Computed values

Compound & Symmetry & Theory & Volume per atom [Å^3/atom] & experiment \\
\hline
BiO$_6$RuSr & #149 & HSE06 & 15 & - \\
Hf$_3$Na$_5$Te$_{14}$Ti$_4$ & #166 & r2SCAN & 28 & - \\
ScNb2Pd & P4/mmm & r2SCAN & 18 & - \\
RuSb$_3$Sr$_3$ & #1 & r2SCAN+rVV10 & 31 & - \\
ClCsO$_6$Ru & #2 & r2SCAN & 19 & - \\
U2FeIr3 & P63/mmc & r2SCAN & 17 & - \\
V4O7 & P-1 & r2SCAN+U & 10 & volume 10.04 Å³/atom (diffraction) \\
Se$_2$SiSr$_4$ & #62 & r2SCAN & 33 & - \\